Computed values

triclinic Mn₂FeF₆ in P1̄; r2SCAN+U; net magnetization 0.67 Bohr magnetons per atom
rhombohedral RbF in R3m, gap: HSE06; the Bethe-Salpeter equation (on r2SCAN's bands, from HSE06's gap); first bright exciton energy (based on the HSE06 gap) 6.26 eV
cubic Rb₂InGaF₆ in Fm3̄m; r2SCAN; ρ 4.36 g/cm^3; E_compound − E_competing phases 59 meV/atom; cohesion energy 3.97 eV/atom
cubic GdPd₇Be in F4̄3m; r2SCAN; formation energy from the elements -0.49 eV/atom
Mg(BF4)I in C2/c; HSE06; theoretical energy gap 5.14 eV
monoclinic NdTaO₄ in C2/c; r2SCAN; atomic volume 13.3 Å^3/atom; vs expt.: volume = 13.06 Å³/atom (diffraction)
triclinic Li₄Fe₂Zr₂O₉ in P1̄; r2SCAN+U; ρ 4.28 g/cm^3; E_compound − E_competing phases 49 meV/atom
hexagonal CsCl in P6̄m2; r2SCAN+rVV10; formation energy from the elements -2.30 eV/atom; vs expt.: CsCl (Pm-3m): formation enthalpy = -443.04 kJ/mol (298 K)
β-K2CO3 in C2/c; PBE; net magnetization 0.00 Bohr magnetons per atom
tetragonal KAgF₄ in I4/mcm; r2SCAN; atomic volume 16.4 Å^3/atom; vs expt.: volume = 16.46 Å³/atom (diffraction)
monoclinic RbK₂VO₄ in Cc; r2SCAN; net magnetization 0.00 Bohr magnetons per atom
orthorhombic Fe₂RhCl₆ in Pnnm; r2SCAN+rVV10; theoretical Eg^dir 0.30 eV
tetragonal RhZnGe in P4/nmm; r2SCAN; net magnetization 0.00 Bohr magnetons per atom
monoclinic Li₅PO in C2/m; r2SCAN+rVV10; atomic volume 11.6 Å^3/atom
trigonal MnSiF₆ in P312; r2SCAN+U; net magnetization 0.00 Bohr magnetons per atom
tetragonal Ac₂Fe₂O₃Se₂ in I4/mmm; r2SCAN; ρ 7.76 g/cm^3; E_compound − E_competing phases 26 meV/atom; cohesion energy 5.59 eV/atom